crystal & symmetry & case & theory & result & measured \\
\hline
ZnTe & - & - & r²SCAN & melting point 1431 K & melting point = 1563 K \\
wurtzite MgS & - & - & r²SCAN & melting point 1807 K & MgS (cubic, Fm-3m): melting point = 2227 °C \\
TlBiS₂ & R3̄m, rhombohedral & - & r²SCAN & melting point 1019 K & melting point = 1013 K \\
KCl & - & external pressure of 3 GPa & r²SCAN & melting point 1269 K & KCl (rock-salt, Fm-3m) at ambient pressure: melting point = 770 °C \\
FeSi-type RuGe & - & - & r²SCAN & melting point 1580 K & melting point = 1778 K (differential thermal analysis) \\
B20 PtAl & P2₁3, cubic & external pressure of 6 GPa & r²SCAN & melting point 1979 K & PtAl (P213) at ambient pressure: melting point = 1827 K \\
A7 Sb & - & external pressure of 3 GPa & PBEsol & melting point 725.5 K & Sb (R-3m) at ambient pressure: melting point = 630.74 °C, or 903.89 K (freezing point) \\
antifluorite Ca₂Ge & - & - & PBEsol & melting point 1193 K & Ca2Ge (Pnma): melting point = 1583 K (phase diagram study) \\
CsCl-type CsI & Pm-3m & at 3 GPa & r²SCAN & melting point 1775 K & CsI (Pm-3m) at ambient pressure: melting point = 632 °C \\
ZnSe & - & - & r²SCAN & melting point 1604 K & melting point = 1515 °C, or 1788 K (under about 9.8 MPa inert gas) \\
cubic perovskite CsCaBr3 & Pm-3m & at 1.5 GPa & r²SCAN & melting point 1333 K & CsCaBr3 (Pm-3m) at ambient pressure: melting point = 821 °C, or 1094 K (congruent, differential thermal analysis) \\
antifluorite Mg₂Sn & Fm3̄m, cubic & external pressure of 6 GPa & r²SCAN & melting point 981.1 K & Mg2Sn (Fm-3m) at ambient pressure: melting point = 771 °C \\
sphalerite-type CdSe & - & - & r²SCAN & melting point 1397 K; ν_VRH 0.366; longitudinal acoustic velocity (polycrystalline average) 3.633 km/s; polycrystalline transverse sound velocity 1.669 km/s; Debye temperature (elastic) 182.4 K & CdSe (P63mc): melting point = 1300 °C (approximate), Poisson's ratio = 0.37, longitudinal speed of sound = 3.63 km/s, transverse speed of sound = 1.59 km/s, Debye temperature = 181.7 K (at 0 K) \\
rock-salt RbCl & - & external pressure of 1 GPa & r²SCAN & melting point 1068 K & RbCl (NaCl structure, Fm-3m) at ambient pressure: melting point = 990 K \\
rock-salt RbBr & Fm-3m & at 2 GPa & r²SCAN & melting point 1080 K & RbBr (face-centred cubic, Fm-3m) at ambient pressure: melting point = 693 °C \\
rock-salt AgBr & - & external pressure of 6 GPa & r²SCAN & melting point 898.9 K & AgBr (bromargyrite, Fm-3m) at ambient pressure: melting point = 430 °C \\